First-principles data

LDA predicts that a two-dimensional structure of 3R graphite (C) (number of layers: 3) has a work function Φ of 4.5 eV. When C (graphene, P63/mmc) is measured, the work function is 4.5 eV (monolayer, UPS).
EAM (force field) gives C14 TiFe$_2$ a volume of 13 A^3/atom. Experimentally, it has a volume of 13.00 Å³/atom (diffraction).
PBE+D3(BJ) predicts that a two-dimensional structure of alpha-MgCl$_2$ [R-3m] (number of layers: 4) has an energy of cleavage of 0.2 J/m².
MACE-MPA-0 (machine-learned potential) predicts that a (110)-oriented intermetallic Zr$_2$OsCu surface [P4/mmm] (film thickness 6.9 Å) has an E$_{surf}$ of 1.6 J/m².
PBEsol gives a neutral Hf monovacancy (V$_{\mathrm{Hf}}$) in scandium hafnium silicide ScHfSi [P6$_3$/mmc] (calculated in a cell of 36 atoms) an electronic DOS in a window of about ±0.4 eV centered on the Fermi energy of 0.852 states/eV per atom.
PBEsol+D3(BJ) gives Sn substituting for Ga in GaP [P3m1] (under +0.75% of biaxial strain in the (0001) plane, 1 in 18) (remark: doubtful: it includes the strain energy of another functional's geometry) a ΔE$_{sub}$ of 1.2 eV.
PBEsol predicts that Pb incorporated on the Ga sublattice (Pb$_{\mathrm{Ga}}$) in scandium indium gallium oxide Sc$_2$InGaO$_6$ [R3] (1 of 4 replaced) has a total spin magnetic moment of the cell of 0.998 Bohr magnetons and a highest spin magnetic moment among all atomic sites of 0.237 Bohr magnetons.
vdW-DF-cx gives a (10-10) film of Sr (about 11 Å thick, with Pb for the outermost Sr) a work function Φ of 3.2 eV.
LDA gives a two-dimensional structure of SnGeBi$_4$Te$_8$ [C2/m] (number of layers: 2) a computed energy gap of 0.5 eV.
PBEsol predicts that a (10-10)-oriented intermetallic CoCu surface [P6$_3$/mmc] (film thickness 8.6 Å) has an electronic DOS in a window of about ±0.2 eV centered on the Fermi energy of 1.015 states/eV per atom, a spin polarization near the Fermi level of -69.13 % and a highest spin magnetic moment among all atomic sites of 1.682 Bohr magnetons.
PBE predicts that I substituting for S (4-fold site) in Co9S8 [I4/mmm] (1 in 16) has a lattice parameter a of 7.003 Å, a length of lattice vector c of 9.921 Å, a ⟨d$_{NN}$⟩ (dopant site, 4-fold coordination) of 2.357 Å and a relative change in volume per atom of 3.765 %.
rev-vdW-DF2 gives a two-dimensional structure of MnSSe [P2/m] (1-layer-thick film) a magnetic moment per atom of 0.9 μB per atom.
HSE06@PBE gives the (10-10) surface of wurtzite CdTe [P63mc] (16.2 Å film) an ionisation energy of 5.7 eV. As measured, CdTe (phase not stated) has an ionisation energy of 5.78 eV (p-type, quoted as hole affinity).
PET-OMat-S (machine-learned potential) gives a neutral Ta-on-Co antisite defect (Ta$_{\mathrm{Co}}$) (site 1 of 2) in intermetallic TaCo$_2$ [R-3m] (in-plane strain: +1% biaxial, plane: (111), cell size: 24 atoms, μ_Co at the Co-rich limit) a formation energy of 1.5 eV.
LDA gives B1 CdO (remark: doubtful: it includes the strain energy of another functional's geometry) a heat of formation of -1.3 eV per atom. When it is measured, the formation enthalpy is -60.86 kcal/mol, or -1.32 eV/atom (cubic, 298 K).
PET-OMat-S (machine-learned potential) predicts that intermetallic CoIr [P4/mmm] has a volume of 13 A^3/atom.
vdW-DF-cx predicts that a neutral vanadium monovacancy (v$_{\mathrm{V}}$) in vanadium hydride V$_2$H [I4$_1$/amd] (H-rich limit, 24-atom supercell) (remark: doubtful: it includes the strain energy of another functional's geometry) has a formation energy of 2.5 eV.
GFN1-xTB (tight binding) predicts that a neutral Mo-on-Se antisite defect (Mo$_{\mathrm{Se}}$) in NbMoS$_2$Se$_2$ [P-6m2] (calculated in a cell of 24 atoms) (remark: doubtful: it relaxed to a cell whose proportions differ from the given one's by over 8%) has an electronic DOS in a window of about ±0.4 eV centered on the Fermi energy of 0.651 states/eV per atom.
PBEsol predicts that ordered Si$_{0.75}$Ge$_{0.25}$O$_2$ [P3m1] has a volumetric mass density of 2.149 g/cm^3, an average distance from each atom to its closest neighbor of 1.626 Å, a lattice parameter a of 5.373 Å, a length of lattice vector c of 8.802 Å, an average bond length from Si to its 4 closest atoms of 1.623 Å and an average bond length from Ge to its 4 closest atoms of 1.722 Å.
WC gives SnGeTeSe [P1] (remark: doubtful: it includes the strain energy of another functional's geometry) a heat of formation of -0.2 eV per atom.
PBE+D3(BJ) gives ordered In$_{0.5}$Ga$_{0.5}$S [R3m] a direction-averaged hole mass m$_h$ (harmonic mean) of 0.296 m_0.
PBEsol predicts that Ge$_2$SbAuTe$_5$ [P3m1] has an incompressibility of 61 GPa.
PET-OMat-S (machine-learned potential) predicts that a (010)-oriented ordered Cd$_{0.5}$Zn$_{0.5}$O surface [Pmn2$_1$] (film thickness 6.1 Å) has an E$_{surf}$ of 1.9 J/m².
EAM (force field) gives the (11-20) surface of NiAg [P-6m2] (9.6 Å film) an E$_{surf}$ of 1.2 J/m².
PBEsol gives a neutral Y-on-Sc antisite defect (Y$_{\mathrm{Sc}}$) in yttrium scandium nitride YSc$_2$N$_3$ [P-3m1] (calculated in a cell of 24 atoms) an electronic DOS in a window of about ±0.4 eV centered on the Fermi energy of 0.042 states/eV per atom.
r2SCAN predicts that the tungsten titanium oxide WTi$_3$O$_8$ [Cmmm] has a highest spin magnetic moment among all atomic sites of 0.432 Bohr magnetons.
BLYP predicts that MgGeCSe [Pmm2] (remark: doubtful) has a direction-averaged hole mass m$_h$ (harmonic mean) of 0.601 m_0.
PBE gives a (110)-oriented chalcopyrite ZnGeP$_2$ surface (film thickness 3.9 Å) an average distance from each atom to its closest neighbor of 2.279 Å, an extent of the slab's atomic coordinates along the surface normal of 2.717 Å and a min. internuclear distance of 2.261 Å.
LDA gives the (100) surface of TiVO4 [I-4m2] (5.7 Å film) an electronic DOS in a window of about ±0.2 eV centered on the Fermi energy of 0.366 states/eV per atom, a spin polarization near the Fermi level of 82.03 % and a highest spin magnetic moment among all atomic sites of 0.790 Bohr magnetons.
r2SCAN gives Hg substituting for Cu in Cu2AlGaO4 [P-3m1] (1 in 8) a total spin magnetic moment of the cell of 0.978 Bohr magnetons and a highest spin magnetic moment among all atomic sites of 0.155 Bohr magnetons.
LAK predicts that a neutral Zr monovacancy (V$_{\mathrm{Zr}}$) in ordered Hf$_{0.5}$Zr$_{0.5}$O$_2$ [C2/m] (calculated in a cell of 36 atoms) has a total spin magnetic moment of the cell of 4 Bohr magnetons and a highest spin magnetic moment among all atomic sites of 0.605 Bohr magnetons.
GFN1-xTB (tight binding) predicts that wurtzite CuBr has a volume of 25 A^3/atom. In the lab, it shows a volume of 23.77 Å³/atom (diffraction).